crystal  symmetry  case  functional  remark  result  expt.
L12 Pt₃Sn  -  at 6 GPa  GGA-PBE  -  calculated bandgap 0.00 eV  -
Fe2Co3Pt3  P4mm  -1% uniaxial strain along [100]  PET-OMat-S (machine-learned potential)  -  volume 13.0 Å³ per atom  -
BiP₆ (bismuth phosphide)  C2/m  -  GGA-PBEsol  -  calculated bandgap 0.00 eV  -
SeTeW  -  sheet  vdW-DF2  -  mean density of states in a window of roughly ±0.2 eV centred on E_F 0.254 states/eV per atom  -
ZrSSe  P3m1  -  PBE+D3(BJ)  -  density 4.848 g/cm³; average nearest-neighbor distance ⟨d_NN⟩ 2.613 angstrom; cell length a 3.687 angstrom; unit cell dimension c 17.65 angstrom; mean distance d_avg of the 6 nearest atoms from the Zr site 2.621 angstrom  -
Al₄In₂N₅P  P3m1  -  rev-vdW-DF2  -  cell length a 3.163 angstrom; unit cell dimension c 19.03 angstrom; density 4.417 g/cm³; average nearest-neighbor distance ⟨d_NN⟩ 1.990 angstrom  -
LaFe₃Si₂ (lanthanum iron silicide)  P6/mmm  spins alternating (0001) planes  LDA  -  mean density of states in a window of roughly ±0.4 eV centred on E_F 1.018 states/eV per atom; maximum atom-resolved spin moment 1.334 μB  -
TaAl intermetallic  P4/mmm  -  PET-OMAD-S (machine-learned potential)  -  E_f -0.23 eV per atom  TaAl (phase not stated): formation enthalpy -19.2 kcal/mol, or -0.416 eV/atom (298 K)
In₄SSe₂Te  P3m1  -  PBE+D3(BJ)  doubtful  density 5.360 g/cm³  -
MnPtTe₂ (manganese platinum telluride)  P3̄m1  -0.75% uniaxial strain along [11-20]  GGA-PBE  -  net magnetization 0.00 Bohr magnetons per atom  -
AsB₃N₂  P6₃/mmc  on the lattice of B3N2P  rVV10  -  average nearest-neighbor distance ⟨d_NN⟩ 1.622 angstrom; mean distance d_avg of the 3 nearest atoms from the As site 1.622 angstrom  -
Pb2SnNb3O9  P-3m1  -0.8% biaxial strain in the (0001) plane  r²SCAN  -  volume 13.3 Å³ per atom  -
WO₃ (tungsten trioxide)  Pbca  -  GGA-PBE  doubtful  CBM effective mass 0.40 m_e  WO3 (P21/c): electron mass 0.9 m_e (298 K, approximate value)
D023 titanium trialuminide  -  -  EAM (force field)  -  bulk modulus K 50 GPa  TiAl3 (tI8, I4/mmm): bulk modulus 105.6 GPa (polycrystal, average of single-crystal constants)
B2 cesium iodide  -  at 1.5 GPa  HSE06@PBE  -  calculated E_g (direct) 5.045 eV  CsI (Pm-3m) at ambient pressure: band gap 6.2 eV
FePtPdNi intermetallic  Pmmm  +1.2% biaxial strain in the (010) plane  PET-OMat-S (machine-learned potential)  -  volume 13.7 Å³ per atom  -
TiWSi₄ (titanium tungsten silicide)  Amm2  -  PBE+rVV10L  -  mean density of states in a window of roughly ±0.2 eV centred on E_F 0.576 states/eV per atom  -
LaYTe₃ (lanthanum yttrium telluride)  P3m1  -  HSE06@PBE  -  calculated bandgap 1.31 eV  -
1T-hafnium diselenide  P3̄m1  -  GW (G₀W₀@LDA)  -  calculated E_g (direct) 2.013 eV  smallest direct gap 2.02 eV (1T, reflectivity)
cubic Ba2BiTaO6  Fm-3m  +3% uniaxial strain along [111]  r²SCAN  -  volume 16.1 Å³ per atom  -
MoSeTe₃W  P3m1  -0.75% biaxial strain in the (0001) plane  rev-vdW-DF2  -  out-of-plane strain normal to (0001) 0.358 %  -
2H-tungsten ditelluride  -  -  HSE06@PBE  -  calculated E_g (direct) 1.338 eV  -
CSi2  P3m1  -  LDA  -  mean density of states in a window of roughly ±0.2 eV centred on E_F 0.193 states/eV per atom  -
Mg2Zn2TeSe3  R3m  -  GGA-PBE  -  volume 27.7 Å³ per atom  -
ordered CdSe₀.₄Te₀.₆  I4̄m2  -  CHGNet 0.3.0 (machine-learned potential)  -  volume 33.7 Å³ per atom  -
Ga₄In₄SSe₇  Pm  +2.4% uniaxial strain along [010], other dimensions held  PBE+D3(BJ)  -  E_strain 3.245 meV/atom; axial stress under uniaxial loading (tensile positive) 1.668 GPa  -
B2 YRh  Pm-3m  at 2 GPa  PW91  -  volume 19.8 Å³ per atom  YRh (Pm-3m) at ambient pressure: volume 19.77 Å³/atom (diffraction)
SnPt₂S₆ (tin platinum sulfide)  P3̄m1  +1% biaxial strain in the (0001) plane  HSE06  -  calculated bandgap 0.81 eV  -
1T-HfS2  P-3m1  +2% uniaxial strain along [1-100]  LDA (VWN)  -  CBM effective mass 0.52 m_e  -
Ru₃Co₂Ni intermetallic  P3̄m1  -  PET-OMat-S (machine-learned potential)  -  Voigt–Reuss–Hill shear modulus 43.24 GPa; aggregate Young's modulus Y (VRH) 122.2 GPa; C11 362.8 GPa; C12 222.2 GPa; C13 124.8 GPa; C33 428.5 GPa  -
CoAg intermetallic  P6̄m2  -2% uniaxial strain along [11-20]  PW91  -  mean density of states in a window of roughly ±0.2 eV centred on E_F 0.977 states/eV per atom; mean Fermi speed 3.441 10⁵ m/s; spin polarization ratio near the Fermi energy -69.55 %; maximum atom-resolved spin moment 1.830 μB  -
AgAsBiI  Pm  at 1.5 GPa  GGA-PBEsol  -  mean density of states in a window of roughly ±0.2 eV centred on E_F 0.258 states/eV per atom  -